Bi2LuNaO6 (R3, No. 146) was studied in HISS, where its theoretical band gap E_g equals 2.12 eV. Within DFT-PBEsol, Ti3MoC4 (R-3m) is found to have a theoretical band gap E_g of 0.00 eV. MgZnS2 (I-42d) (at 4 GPa) was studied in DFT (r2SCAN), where its theoretical band gap E_g equals 3.65 eV. CdCaSrAsSb (Cmc2_1, No. 36) ([100] axis strained by +2%, remaining dimensions unchanged) was studied in M11, where its theoretical band gap E_g equals 5.23 eV. Co3Fe2Si (P-3m1, No. 164) was studied in hybrid DFT (HSE06), where its theoretical band gap E_g equals 0.00 eV. In3NPSb (Cm) was studied in WC, where its theoretical band gap E_g equals 0.00 eV. Al2In4AsPSb4 (C2, No. 5) (1 GPa) was studied in MN12-SX, where its theoretical band gap E_g equals 0.47 eV. YSF (Pnma, No. 62) was studied in M08-SO, where its theoretical band gap E_g equals 6.43 eV. Within PBE0, chalcopyrite ZnGeN2 (under biaxial strain of +1% in the (001) plane, other dimensions fixed) is found to have a theoretical band gap E_g of 3.52 eV. In experiments on unstrained ZnGeN2 (orthorhombic, Pna21), the band gap is 3.3 eV. Within hybrid DFT (HSE06), Cu3AsS4 (Pmn2_1, No. 31) (remark: doubtful: the result may owe much to the strain of another method's geometry) is found to have a theoretical band gap E_g of 0.98 eV. In experiments on it, the band gap is 1.24 eV. Ta2Mg3CaN6 (P1, No. 1) (with the lattice vectors of CaMg3As2N6) was studied in DFT (LDA), where its theoretical band gap E_g equals 2.91 eV. Li2H4O2BrI (Pmm2) (+1% uniaxial strain along [001], other dimensions held) was studied in mTASK, where its theoretical band gap E_g equals 7.13 eV.